compound; symmetry; system; functional; remark; volume [Å³/atom]; lab value
chromium titanium fluoride (CrTiF6); R-3, No. 148; -; PET-OMat-S (machine-learned potential); doubtful: it relaxed to a cell whose proportions differ from the given one's by over 8%; 15.8; -
InAlPSb; P3m1, No. 156; -; PBEsol+D3(BJ); -; 26.0; -
calcium lanthanum palladium arsenide (CaLaPd2As2); P-3m1, No. 164; (0001)-plane biaxial strain: -1.5%; DFT (r2SCAN); -; 21.5; -
Ni2AgPb intermetallic; I4/mmm, No. 139; -; DFT-LDA; -; 14.3; -
germanium carbide (GeC); P3m1, No. 156; under an applied pressure of 5 GPa; DFT (r2SCAN); -; 11.6; -
HfPt2Se6; C2/m; -; r2SCAN+rVV10; -; 23.0; -
Mn3PtPdNi7 intermetallic; Pmmm, No. 47; -; DFT (PBEsol); -; 11.7; -
Mg3La4Sn; R-3m; -; DFT (PBEsol); -; 29.6; -
Li2PdAl intermetallic; F-43m, No. 216; -; AM05; -; 13.8; volume = 13.72 Å³/atom (diffraction)
magnesium phosphide (Mg7P3); P6_3mc, No. 186; -; hybrid DFT (HSE06); -; 19.7; -
Pt3Mn4 intermetallic; R3, No. 146; under an applied pressure of 20 GPa; HSE12s; "not the ground state; doubtful"; 14.4; -
C10H8BCl2N2; P-1, No. 2; under an applied pressure of 2 GPa; r2SCAN+D3(BJ)-ATM; -; 9.8; C10H8BCl2N2 (P-1) at ambient pressure: volume = 11.18 Å³/atom (100 K, diffraction)